rigid-ion Morse (force field) predicts that BaZnO2 in Cmcm (+1% biaxial strain in the (010) plane) has an average volume per atom of 16 Å³ per atom. In the lab, unstrained BaZnO2 (P3121) shows a volume of 17.00 Å³/atom (diffraction).
PET-OMAD-S (machine-learned potential) predicts that BaPdTe in I41md has a C44 of 19.65 GPa, a ν_VRH of 0.318, a polycrystalline longitudinal sound velocity of 3.448 km/s, a transverse elastic wave velocity in the polycrystal of 1.783 km/s and a Debye temperature (elastic) of 194.2 K.
SevenNet-l3i5 (machine-learned potential) gives Ni5GaAs in P4/mmm a lowest q = 0 optical phonon frequency ν_opt (minus sign if imaginary) of 113.2 cm^-1.
r²SCAN predicts that MgIn2SnAs4 in I-42m (ε_biax = +1.5% in the (001) plane) has an energy relative to the unstrained structure of 2.772 meV per atom and a mean in-plane stress (negative in compression) of 1.039 GPa.